Computed values

crystal & space group & system & experiment & theory & remark & highest-frequency Γ mode without LO–TO splitting [cm⁻¹] \\
\hline
tetragonal sodium cobalt oxide (NaCoO$_2$) & P4/nmm & - & NaCoO2 (R-3m): highest zone-centre phonon 586 cm⁻¹ (powder, Raman scattering) & DFT-r2SCAN & not the ground state; doubtful: two programs disagree under PBEsol; without LO-TO splitting & 806 \\
Sc3InGaN5 & Imm2 & - & - & PET-OMAD-S (machine-learned potential) & without LO-TO splitting & 640 \\
trigonal Pb$_2$CdI$_6$ & P$\bar{3}$1m & -2.25% biaxial strain in the (0001) plane & - & rVV10 & without LO-TO splitting & 120 \\
orthorhombic WMoRuPt & Pmmm & - & - & DFT-PBEsol & without LO-TO splitting & 211 \\
tetragonal MgZnO$_2$ & P$\bar{4}$m2 & -2% biaxial strain in the (001) plane & - & DFT-PBEsol & without LO-TO splitting & 630 \\
tetragonal NbW & P4/nmm & - & - & PET-OMAD-S (machine-learned potential) & without LO-TO splitting & 243 \\
Mg2Si & Fm-3m & - & highest zone-centre phonon 267 cm⁻¹ (at 300 K) & DFT-PBEsol & without LO-TO splitting & 282 \\
tetragonal Nb$_2$Rh & I4/mcm & - & - & DFT-PBEsol & without LO-TO splitting & 316 \\